Computed values

| Formula | Symmetry | System | experiment | Method | Result |
|---|---|---|---|---|---|
| magnesite (MgCO3) | R-3c | +1.5% biaxial strain in the (11-20) plane | unstrained MgCO3 (R-3c): volume 9.32 Å³/atom (diffraction) | MACE-MPA-0 (machine-learned potential) | average volume per atom 9.9 Å³/atom |
| WSbCl | No. 187 | - | - | rSCAN | density of states within about 0.2 eV of the Fermi energy 0.622 states/eV per atom |